Computed values

formula, symmetry, functional, remark, result, experiment
Mg2B, P-3m1, DFT (LDA), -, density of states within about 0.2 eV of the Fermi energy 0.306 states/eV per atom, -
CaMn2Bi2, P21/m, MS0, not the ground state, density of states within about 0.2 eV of the Fermi energy 0.520 states/eV per atom; spin polarization near EF -12.91 %; max. atomic spin moment ms 3.807 μB, "CaMn2Bi2 (trigonal CaAl2Si2-type, P-3m1): ordered moment 3.85 μB (for Mn, neutron diffraction)"
BaAg2ZnSn, Imm2, DFT-HSE06, -, density of states within about 0.2 eV of the Fermi energy 0.291 states/eV per atom, -
W, -, WC, -, density of states within about 0.2 eV of the Fermi energy 0.468 states/eV per atom; ⟨vF⟩ 8.146 10⁵ m/s; orientationally averaged unscreened plasma frequency 7.760 eV; directionally averaged resistivity–mean free path product 8.003 10⁻¹⁶ Ω m², "plasma energy 6.41 eV (Drude fit by eye to infrared optical constants); W (Im-3m): product of resistivity and mean free path 10.1 10⁻¹⁶ Ω m² (film, by Fuchs' model, Fuchs-Sondheimer fit of resistivity against thickness)"
Nb2MoPt, P4/mmm, r2SCAN-L, -, density of states within about 0.2 eV of the Fermi energy 0.957 states/eV per atom; ⟨vF⟩ 3.751 10⁵ m/s, -
Ag2RhCu, P4mm, r2SCAN+SOC, -, density of states within about 0.2 eV of the Fermi energy 0.725 states/eV per atom; max. atomic spin moment ms 0.656 μB; largest single-atom μ_orb (magnitude) 0.084 μB, -
Ti3Ru4Pt, Pmmm, WC, -, density of states within about 0.2 eV of the Fermi energy 0.649 states/eV per atom, -
Cu2SiSe3, Imm2, DFT-r2SCAN, -, density of states within about 0.2 eV of the Fermi energy 0.074 states/eV per atom, -